ε-cobalt metal (P4_132) was studied in PBEsol, where its DOS within ~0.4 eV of EF equals 1.054 states/eV per atom, its near-EF spin polarization equals -64.47 % and its highest spin moment of any atom equals 1.700 μ_B. When Co (P63/mmc) is measured, the ordered moment is 1.72 μB (for Co, 0 K, neutron diffraction).
Within HSE06, H4K2Ni (I4/mmm) is found to have a DOS within ~0.2 eV of EF of 0.102 states/eV per atom.
Within HSE06+D3(BJ), C4H20Cl6Ir2O6 (P-1) ((001) biaxial strain, ε = +1.6%) is found to have a theoretical energy band gap of 3.8 eV.
langasite-type Ga5La3O14Sn was studied in PET-OMAD-S (machine-learned potential), where its atomic volume equals 14 Å³ per atom. When it is measured, the volume is 13.19 Å³/atom (diffraction).
Within PBEsol, MgNSc2 (P6_3/mmc) is found to have a DOS within ~0.2 eV of EF of 0.981 states/eV per atom.
Within r2SCAN, Al5Cu3Pt2 (P4/mmm) ([110] axis strained uniaxially by +2.4%) is found to have a DOS within ~0.2 eV of EF of 0.260 states/eV per atom, an E_strain of 2.408 meV per atom and a uniaxial stress (+ tensile, − compressive) of 2.829 GPa.
Within PET-OMat-S (machine-learned potential), CdO6PbTe (P312) is found to have a bulk modulus B0 of 94 GPa.
Within r2SCAN, cubic caesium lead chloride (Pm-3m) is found to have a Hill shear modulus of 10.56 GPa, a modulus of elasticity (Hill average) of 27.79 GPa, a C11 of 58.46 GPa, a C12 of 8.40 GPa and a C44 of 5.40 GPa. When it is measured, the shear modulus is 5.67 GPa (cubic perovskite, 323 K, Hill average of single-crystal constants, pulse ultrasonic elastic constants) and the C44 is 5.04 GPa (by ultrasound).
YbPd3B (Pm-3m) was studied in PBEsol+SOC (remark: 4f levels left out), where its theoretical energy band gap equals 0.0 eV.
Hf2ZrTiN4 (C2/m) (+2% uniaxial strain along [100]) was studied in LDA, where its theoretical energy band gap equals 0.0 eV.
Within OFR2, BiS3ScSe2Sn2 (Cm) is found to have an electron band mass of 0.24 m_e.
BiLi3S4 (I4/mmm) was studied in LDA, where its DOS within ~0.2 eV of EF equals 0.774 states/eV per atom.
Within HSEsol, InSSc2 (R-3m) is found to have a DOS within ~0.2 eV of EF of 0.374 states/eV per atom, a mean Fermi velocity ⟨vF⟩ of 4.798 10⁵ m/s, a Hill shear modulus of 51.91 GPa, a modulus of elasticity (Hill average) of 130.0 GPa, a C11 of 151.7 GPa and a C12 of 34.27 GPa.
Within r2SCAN, FeRuZn6 (Cmcm) ([010], [001] shear strain component = +2.25%) is found to have a DOS within ~0.4 eV of EF of 0.276 states/eV per atom, a highest spin moment of any atom of 2.484 μ_B, an E_strain of 1.832 meV per atom and a stress in shear of 1.956 GPa.
Within PET-OMat-S (machine-learned potential), Mn2Ru3Pt2Ni3 (P4/mmm) is found to have a Hill shear modulus of 85.27 GPa, a modulus of elasticity (Hill average) of 225.9 GPa, a C11 of 333.6 GPa, a C12 of 120.9 GPa, a C13 of 188.5 GPa and a C33 of 267.9 GPa.
LaMnNSi (P4/nmm) (-3.6% axial strain along [001] at fixed cross-section) was studied in HSE06, where its net magnetic moment μ equals 0.7 Bohr magnetons per atom.
La2AsN (P4/mmm) (+1.2% uniaxial strain along [110]) was studied in PBEsol+D3, where its E_strain equals 1.730 meV per atom and its uniaxial stress (+ tensile, − compressive) equals 1.964 GPa.
Within HSE06, C19Cr2Fe3O19Sb2 (P-1) is found to have a theoretical smallest direct gap of 2.794 eV.
Al2Co5Ti3 (P4/mmm) ((001) biaxial strain, ε = +1.2%) was studied in rMS-RPBEl, where its theoretical energy band gap equals 0.0 eV.
Within PBEsol, Co7Pd (P-6m2) is found to have an E_form of 0.0 eV/atom.
Mg3O4Zn (R-3m) was studied in r2SCAN, where its atomic volume equals 9 Å³ per atom.
Within r2SCAN+D3(BJ), C5H4F2OS2 (C2/c) (remark: doubtful) is found to have an electron band mass of 2.20 m_e.
Within PBEsol, La2O6PbSr (R-3) is found to have an atomic volume of 17 Å³ per atom.
MoPt3 (Pm-3m) ((001) biaxial strain, ε = +0.75%) was studied in AM05, where its atomic volume equals 15 Å³ per atom.
Ag4Al5Co (P4/mmm) was studied in PBEsol, where its DOS within ~0.2 eV of EF equals 0.351 states/eV per atom, its near-EF spin polarization equals -8.79 % and its highest spin moment of any atom equals 0.566 μ_B.
HgK2Rb3Sb2 (R-3m) was studied in PET-OMAD-S (machine-learned potential), where its C44 equals 4.20 GPa, its isotropic Poisson ratio (VRH) equals 0.275, its longitudinal sound velocity vl (polycrystalline) equals 2.304 km/s, its speed of sound (shear waves, polycrystal) equals 1.283 km/s and its Debye temperature from elastic constants equals 124.6 K.
Within PBEsol, ReRuFeAl (F-43m) is found to have an atomic volume of 13 Å³ per atom.
Within HSE06, CGeLaSiW2 (P4mm) (remark: without LO-TO splitting) is found to have a maximum zone-center phonon frequency (no LO-TO splitting) of 584 1/cm.
CrCuO3SSr2 (Pmmn) (↑↑↓↓ spin order) was studied in TASK, where its highest spin moment of any atom equals 2.928 μ_B.
Within r2SCAN, Nb3Hf3GeSi2 (P-62m) is found to have an atomic volume of 18 Å³ per atom.
AlGaYZn2 (P4/nmm) was studied in r2SCAN, where its atomic volume equals 18 Å³ per atom.
Within HSE06+D3, CH3SiNO (Pnma) ((001) biaxial strain, ε = -1%) is found to have a maximum distance from N to its first-shell neighbors of 1.191 Å and an ε⊥ (normal to the (001) plane) of 0.089 %.